NbCoPtSi2 (space group I-4m2)
functional: WC
average DOS within approximately ±0.2 eV of the Fermi level: 0.788 states/eV per atom

NaCu2VSe4 (space group P-42m)
functional: GGA-PBEsol
formation energy from the elements: -0.58 eV atom⁻¹

Ni2AuZn3 (space group P4/mmm)
functional: HSE
V/N: 13.2 Å³ per atom

PdTe5 (space group P2/m)
functional: v2-sregTM
average DOS within approximately ±0.4 eV of the Fermi level: 0.427 states/eV per atom

Ga3BP4 (space group R3m)
functional: r²SCAN
effective mass of electrons: 0.24 mₑ

zinc-blende gallium(III) nitride (space group F-43m), +1.2% equibiaxial strain in (110)
functional: Stillinger-Weber (force field)
E_strained − E_unstrained: 4.012 meV atom⁻¹
mean in-plane normal stress in the tension-positive convention: 4.628 GPa

ordered Al0.5Ga1.5Se3 (space group P1)
functional: r²SCAN
effective mass of electrons: 0.21 mₑ

InAsO3 (space group R3m)
functional: MACE-MPA-0 (machine-learned potential)
bulk modulus: 78 GPa

Rb3Ag2AuCl6 (space group C2/m)
functional: GGA-PBEsol
effective mass of electrons: 0.64 mₑ

InSiS3 (space group P-31m)
functional: HSE06+D3
calculated band-gap energy: 2.32 eV

BaMnSb (space group P4/nmm)
functional: HSE
remark: not the ground state
average DOS within approximately ±0.2 eV of the Fermi level: 0.406 states/eV per atom
spin polarization near the Fermi level: -87.38 %
G_VRH: 19.27 GPa
modulus of elasticity (Hill average): 49.04 GPa
elastic stiffness constant C11: 78.43 GPa
elastic stiffness constant C12: 13.11 GPa

platinum digermanide (space group Pnnm), uniaxially strained by +2.4% along [001]
functional: GGA-PBEsol
average DOS within approximately ±0.2 eV of the Fermi level: 0.389 states/eV per atom
E_strained − E_unstrained: 3.095 meV atom⁻¹
uniaxial normal stress (compression negative): 1.916 GPa

Ti2V2CN (space group Imm2)
functional: r²SCAN
room-temperature resistivity: 33.3 μΩ cm

CuIn3Sb2Te2 (space group P-4m2)
functional: PET-OMAD-S (machine-learned potential)
lowest optical-branch frequency at the BZ center (negative for an imaginary mode): 37.73 cm⁻¹

YTi2Al6 (space group P6/mmm)
functional: MACE-MPA-0 (machine-learned potential)
remark: without LO-TO splitting
ω_max(Γ): 438 cm⁻¹

Ta2Nb3WC6 (space group P3m1)
functional: GGA-PBEsol
average DOS within approximately ±0.4 eV of the Fermi level: 0.372 states/eV per atom
G_VRH: 220.0 GPa
modulus of elasticity (Hill average): 542.9 GPa
elastic stiffness constant C11: 614.5 GPa
elastic stiffness constant C12: 180.9 GPa
elastic stiffness constant C13: 223.3 GPa

SnSi7 (space group R3)
functional: r²SCAN
V/N: 19.7 Å³ per atom

Pt3TeSe5 (space group P3m1)
functional: r2SCAN+D3(BJ)
formation energy from the elements: -0.42 eV atom⁻¹

AgLu2AsSe2 (space group I-4m2)
functional: GGA-PBEsol
remark: without LO-TO splitting
ω_max(Γ): 203 cm⁻¹

Li3GaP2O8 (space group C2/m)
functional: r2SCANh
calculated minimum vertical band gap: 6.307 eV

ordered InGaS2.5Se0.5 (space group C2), uniaxially strained by -1.5% along [100]
functional: MVS
remark: doubtful: the run may have ended in a false, metastable or unconverged electronic or spin state
calculated minimum vertical band gap: 1.577 eV

AlB2-type VB2 (space group P6/mmm)
functional: GGA-PBEsol
V/N: 7.7 Å³ per atom
measured: volume 7.82 Å³/atom (diffraction)

ordered Ba0.5Sr0.5Mg2Ag3 (space group P6/mmm)
functional: WC
formation energy from the elements: -0.24 eV atom⁻¹

WAlO4 (space group C2/m)
functional: GGA-PBEsol
G_VRH: 143.6 GPa
modulus of elasticity (Hill average): 362.9 GPa
Poisson's ratio (Voigt–Reuss–Hill average): 0.264
isotropic aggregate VP: 7.648 km s⁻¹
isotropic aggregate VS: 4.332 km s⁻¹